DFT results

[PET-OMAD-S (machine-learned potential)] rhombohedral Ga₄BP₄Sb (space group R3m, #160): shear modulus (Hill average) = 38.20 GPa, Young's modulus (Hill average) = 98.69 GPa, elastic constant C11 = 123.0 GPa, elastic constant C12 = 51.63 GPa, elastic constant C13 = 49.34 GPa, elastic constant C33 = 169.7 GPa
[DFT-PBEsol] Mg2LaGdSc4Pt4 (space group C2/m): energy of mixing from MgLaSc2Pt2 and MgGdSc2Pt2 in the P-3m1 structure = 3.225 meV/atom, Poisson's ratio (Hill average) = 0.353, longitudinal speed of sound in a polycrystal = 3.633 km/s, transverse speed of sound in a polycrystal = 1.730 km/s, elastic Debye temperature = 211.3 K
[DFT (r2SCAN)] tetragonal InPt₂Sc (space group I4̄m2, #119): lattice constant a = 3.994 Å, lattice constant c = 8.712 Å, density = 13.14 g/cm³, mean distance to the nearest neighbour = 2.824 Å
[DFT-PBEsol] tetragonal CuPtTi (space group P4/nmm, #129): volume = 14.3 Å³ per atom
[hybrid DFT (HSE06)] orthorhombic NbBiO₄ (space group Pbcn, #60): calculated smallest direct gap = 3.764 eV; vs experiment: NbBiO4 (P-1): band gap = 3.36 eV (powder, diffuse reflectance)
[DFT (r2SCAN)] monoclinic NbInO₄ (space group P2/c, #13): lowest optical phonon at the zone centre (negative if imaginary) = 119.1 cm⁻¹, mean lattice thermal conductivity at 300 K = 9.623 W/(m K), mean lattice thermal conductivity at 300 K with a single isotope of each element = 9.629 W/(m K)
[HSE06+D3(BJ)] RbSi (space group P3m1) (remark: doubtful: differences from other cells or methods may come from unequal k-meshes, smearings or other settings): density of states within about 0.2 eV of the Fermi level = 0.246 states/eV per atom, mean Fermi velocity = 4.683 10⁵ m/s
[WC] cubic AlPdZrLi (space group F4̄3m, #216): formation energy = -0.65 eV per atom
[DFT (r2SCAN)] orthorhombic Cd₄PbTe₅ (space group Imm2, #44): mean electronic relative permittivity = 7.667, long-wavelength refractive index (mean over directions) = 2.769
[DFT-PBEsol] rhombohedral Sr₂SbBr (space group R3̄m, #166): bulk modulus = 25 GPa
[r2SCAN+D3(BJ)] orthorhombic Ti₂Mg₂SrO₇ (space group Imm2, #44): calculated smallest direct gap = 3.381 eV
[DFT (r2SCAN)] V2B3 (space group Cmcm), +3% uniaxial strain along [100]: volume = 8.4 Å³ per atom; vs experiment: unstrained V2B3 (Cmcm): volume = 8.41 Å³/atom (diffraction)
[r2SCAN+SOC] tetragonal Ga₅IrTa (space group P4/mmm, #123), on the lattice of ZrIrGa5: density of states within about 0.2 eV of the Fermi level = 0.384 states/eV per atom
[DFT (r2SCAN)] chalcopyrite MgSiP₂ (space group I4̄2d, #122), at 1.5 GPa: volume = 20.4 Å³ per atom; vs experiment: MgSiP2 (I-42d) at ambient pressure: volume = 20.65 Å³/atom (diffraction)
[DFT-PBEsol] hexagonal Cd₂Ba (space group P6/mmm, #191): elastic constant C33 = 18.17 GPa, elastic constant C44 = 12.39 GPa, Poisson's ratio (Hill average) = 0.303, longitudinal speed of sound in a polycrystal = 2.473 km/s, transverse speed of sound in a polycrystal = 1.314 km/s, elastic Debye temperature = 139.9 K
[DFT (r2SCAN)] monoclinic Hf₂ScLuGe₈ (space group Cm, #8): mean distance from Sc to its 10 nearest neighbours = 2.932 Å, mean distance from Lu to its 10 nearest neighbours = 2.940 Å
[r2SCAN+rVV10] monoclinic ordered Zn₀.₅Cd₀.₅O₂ (space group P2₁/c, #14): formation energy = -0.81 eV per atom
[TM] cubic Li₃Te (space group Pm3̄m, #221), on the lattice of Ag3Te: density of states within about 0.2 eV of the Fermi level = 0.181 states/eV per atom
[DFT (r2SCAN)] MoSi2-type Ti2Pd (space group I4/mmm): resistivity times mean free path, ρλ (in the basal plane) = 10.23 10⁻¹⁶ Ω m², resistivity times mean free path, ρλ (along c) = 14.21 10⁻¹⁶ Ω m²
[DFT (r2SCAN)] tetragonal HgNa₂Se₂ (space group I4/mmm, #139), -0.8% biaxial strain in the (001) plane: mean electronic relative permittivity = 4.170, long-wavelength refractive index (mean over directions) = 2.042
[PET-OMAD-S (machine-learned potential)] antiperovskite Sc3BIn (space group Pm-3m): Poisson's ratio (Hill average) = 0.241, longitudinal speed of sound in a polycrystal = 5.636 km/s, transverse speed of sound in a polycrystal = 3.294 km/s, elastic Debye temperature = 401.1 K
[DFT (r2SCAN)] monoclinic BiTl₂Ag₃O₆ (space group C2/m, #12): mean distance from Tl to its 6 nearest neighbours = 2.295 Å, mean distance from Bi to its 6 nearest neighbours = 2.343 Å
[DFT (r2SCAN)] Ni4In5Sn3 (space group P-43m): density = 8.248 g/cm³, mean distance to the nearest neighbour = 2.658 Å, lattice constant a = 6.167 Å, mean distance from Sn to its 4 nearest neighbours = 2.658 Å, mean distance from In to its 4 nearest neighbours = 2.678 Å
[PET-OMAD-S (machine-learned potential)] rocksalt CsF, -0.8% uniaxial strain along [001]: volume = 26.2 Å³ per atom; vs experiment: unstrained CsF (Fm-3m): volume = 27.11 Å³/atom (diffraction)